DFT results

Compound & Space group & Case & experiment & Method & Mean atomic volume [Å³/atom] \\
\hline
GaHg$_{2}$KSe$_{4}$ & I$\bar{4}$, no. 82 & - & - & DFT (r2SCAN) & 30.5 \\
ZnCuPtSr & R3m, no. 160 & - & - & optB88-vdW & 21.9 \\
SnHfS$_{2}$Se$_{2}$ & Cm, no. 8 & -3% uniaxial deformation along [001] & - & r²SCAN+D3(BJ)-ATM & 24.4 \\
GaAg$_{2}$Sr & R$\bar{3}$m, no. 166 & -0.8% uniaxial deformation along [1$\bar{1}$00] & - & SevenNet-0 (machine-learned potential) & 25.0 \\
Li$_{3}$Na$_{3}$TePo$_{2}$ & Imm2, no. 44 & - & - & DFT (PBEsol) & 28.9 \\
Tl$_{2}$SeBr$_{6}$ & I4/m, no. 87 & - & - & DFT (PBEsol) & 29.8 \\
Ga4Sn2TeS & I-4 & - & - & PET-MAD-S 1.6 (machine-learned potential) & 27.6 \\
monoclinic digallium triselenide & - & +1.6% (001) biaxial strain & unstrained Ga2Se3 (Cc): volume = 24.56 Å³/atom (diffraction) & optB88-vdW & 26.0 \\
Ge$_{5}$SSe$_{2}$Te$_{2}$ & I4mm, no. 107 & - & - & DFT (r2SCAN) & 24.4 \\
PbZrO3 & P21/m & - & PbZrO3 (Pbam): volume = 14.27 Å³/atom (100 K, diffraction) & r²SCAN+rVV10 & 13.8 \\
HgBeS$_{2}$ & P$\bar{4}$m2, no. 115 & - & - & DFT-LDA & 18.6 \\
rutile titania & P4$_{2}$/mnm, no. 136 & - & volume = 10.41 Å³/atom (diffraction) & LDA+U & 10.2 \\
InScRb$_{2}$I$_{4}$Br$_{2}$ & P$\bar{1}$, no. 2 & - & - & DFT (PBEsol) & 40.1 \\
HfSiO4 & I41/amd & - & volume = 10.73 Å³/atom (diffraction) & DFT (r2SCAN) & 10.7 \\
Ga$_{2}$PdPtTi$_{2}$ & P$\bar{6}$m2, no. 187 & - & - & DFT (r2SCAN) & 15.2 \\
RbSiH2 & C2 & - & - & BEEF-vdW & 25.6 \\